LiBaTlSb2 in I-4m2 by PET-OMat-S (machine-learned potential) => C44 3.14 GPa, ν$_{H}$ 0.382, v$_{L}$ (polycrystal) 2.525 km s⁻¹, v$_{t}$ (polycrystal) 1.102 km s⁻¹, Debye temperature from elastic constants 116.5 K
orthorhombic RbCsGaF$_{5}$ in Pmmm by PET-MAD-S 1.6 (machine-learned potential) => shear modulus (VRH average) 15.67 GPa, E$_{VRH}$ 39.73 GPa, ν$_{H}$ 0.268, v$_{L}$ (polycrystal) 3.514 km s⁻¹, v$_{t}$ (polycrystal) 1.980 km s⁻¹, Debye temperature from elastic constants 242.0 K
orthorhombic Li$_{2}$TiSe$_{3}$ in Imm2 by MS2 => ΔE$_{f}$ -1.15 eV per atom
rhombohedral Mg$_{4}$PdAg$_{2}$ in R-3m by SevenNet-0 (machine-learned potential) => V/N 19.7 Å3/atom
tetragonal Pb$_{3}$GeO$_{4}$ in I4mm by DFT-HSE06 => ΔE$_{f}$ -1.04 eV per atom
NbPO5 in P4/nmm, -0.8% biaxial strain in the (100) plane by DFT-HSE06 => calculated bandgap 5.00 eV
rhombohedral AlB$_{3}$As$_{4}$ in R3m, external pressure of 10 GPa by DFT-r2SCAN (remark: without LO-TO splitting) => top zone-centre optical mode 734 cm-1
tetragonal TiRh$_{2}$NiB in P4/mmm by r2SCAN+SOC => magnetization M 0.18 Bohr magnetons per atom
monoclinic SnGe$_{3}$Se$_{4}$ in Pm by mTASK => average electron effective mass 0.25 m₀
rhombohedral Mg$_{3}$ZnS$_{2}$Te$_{2}$ in R3m by DFT (LDA) => calculated smallest valence-to-conduction band gap at the same k-point 1.111 eV
rhombohedral TlHCl$_{2}$ in R-3m by BEEF-vdW (remark: without LO-TO splitting) => top zone-centre optical mode 753 cm-1
tetragonal B$_{2}$CTe in I-42d by DFT-r2SCAN => density 5.804 g cm⁻³, average nearest-neighbor distance 1.855 angstrom, length of lattice vector a 4.586 angstrom, c 8.773 angstrom, average distance from the Te site to its 4 nearest neighbors 2.295 angstrom
orthorhombic BaSO$_{4}$ in Cmcm by DFT-r2SCAN => V/N 17.0 Å3/atom; vs experiment: BaSO4 (Pnma): volume = 14.46 Å³/atom (diffraction)
trigonal Hf$_{2}$SnS$_{4}$Se$_{2}$ in P3m1 by rVV10 => lowest optical-branch frequency at the BZ center (negative for an imaginary mode) 18.76 cm-1
dhcp Pd by rMS-RPBEl => calculated bandgap 0.00 eV; vs experiment: Pd (Fm-3m): band gap = 0 eV (a metal, no gap)
tetragonal ZnSnSb$_{2}$ in I-42d, uniaxially strained by -3% along [110] by DFT-r2SCAN => length of lattice vector a 6.220 angstrom, c 12.85 angstrom, density 5.717 g cm⁻³, average nearest-neighbor distance 2.669 angstrom, minimum first-shell distance around Sb 2.621 angstrom, longest Sb–neighbour distance in the first coordination sphere 2.833 angstrom; vs experiment: unstrained ZnSnSb2 (chalcopyrite, I-42d): a = 6.273, c = 12.546 Å (298 K), density = 5.752 g/cm³ (X-ray)
tetragonal Fr$_{2}$RbH$_{3}$ in I4/mmm by PET-MAD-S 1.6 (machine-learned potential) => shear modulus (VRH average) 7.58 GPa, E$_{VRH}$ 19.11 GPa, C11 22.69 GPa, C12 9.15 GPa, C13 8.16 GPa, C33 23.36 GPa
AgAlTe2 in I-42d, -1.6% biaxial strain in the (110) plane by DFT-PBEsol => V/N 29.4 Å3/atom; vs experiment: unstrained AgAlTe2 (I-42d): volume = 29.31 Å³/atom (diffraction)
beta-Ga$_{2}$O$_{3}$ in C2/m, -4.5% biaxial strain in (001), no Poisson relaxation by HSEsol => calculated smallest valence-to-conduction band gap at the same k-point 4.773 eV; vs experiment: unstrained Ga2O3 (β, C2/m): smallest direct gap = 4.9 eV (ARPES)
trigonal In$_{2}$GaN$_{3}$ in P-3m1, +2% biaxial strain in (0001), no Poisson relaxation by DFT-PBEsol (remark: doubtful: the gap is so narrow that the bands may be crossed or inverted) => calculated smallest valence-to-conduction band gap at the same k-point 0.362 eV
hexagonal MnGe in P6/mmm, keeping the MnSn lattice by r2SCAN+rVV10 => DOS near E$_{F}$ (about ±0.2 eV) 0.738 states/eV per atom, spin polarization near the Fermi level -35.07 %, maximum site-projected spin moment 3.673 μB; vs experiment: unstrained MnGe (B20 cubic, P213): ordered moment = 1.83 μB (for Mn, 10 K, neutron powder diffraction)
monoclinic Na$_{2}$Ga$_{2}$O$_{2}$SSe in Pm, (001)-plane biaxial strain: +2% by DFT-r2SCAN => longest Na–neighbour distance in the first coordination sphere 2.394 angstrom, strain along the (001) plane normal -1.738 %
hexagonal NaIrTe$_{2}$ in P6$_{3}$/mmc, (0001)-plane biaxial strain: +1.5% by MS1 => V/N 26.2 Å3/atom
Ti4CN3 in Pmmm, on the lattice of Hf4CN3 by DFT (LDA) => DOS near E$_{F}$ (about ±0.2 eV) 0.498 states/eV per atom